Computed values

K$_{4}$Na$_{5}$Lu$_{9}$O$_{18}$ (potassium sodium lutetium oxide) in No. 12; PBEsol; ionisation energy of a hydrogen-like donor: 30.17 meV; hydrogenic donor radius: 15.0 Å; static dielectric constant for point-charge screening: 15.7
cubic perovskite rubidium magnesium hydride; r2SCAN (remark: without LO-TO splitting); highest Γ-point phonon frequency: 1071 cm⁻¹
Nd2Ti2O7 in Fd-3m; r2SCAN; volume: 12.5 Å^3/atom [experiment: Nd2Ti2O7 (P21): volume 12.25 Å³/atom (diffraction)]
potassium formate in No. 63; r2SCAN; self-trapping energy of the hole polaron: 1.03 eV; depth of the hole polaron level: 2.62 eV
ThP2 in Pnma; r2SCAN+rVV10; mass per unit volume: 7.46 g/cm^3; signed distance to the hull of all other phases (positive above): 24 meV/atom; E$_{coh}$: 5.73 eV per atom; N(E$_{F}$): 0.12 per eV per atom
Cu/Cu(100) at 400 K and 4 ML/s; PBE; terrace migration energy E$_{m}$: 0.553 eV
PuIr$_{4}$B$_{4}$ (plutonium iridium boride) in No. 86; r2SCAN; heat of formation: -0.57 eV per atom
ThRhGe in Pnma; r2SCAN; calculated energy band gap: 0.00 eV